Calculated properties

With PET-OMat-S+D3(BJ) (machine-learned potential), we obtain for orthorhombic SrZrO$_3$ in Pnma, no. 62 (uniaxial strain ε = +0.75% along [010]) a volume of 14 Å³/atom. In experiments on unstrained SrZrO3 (Pnma), the volume is 13.79 Å³/atom (diffraction).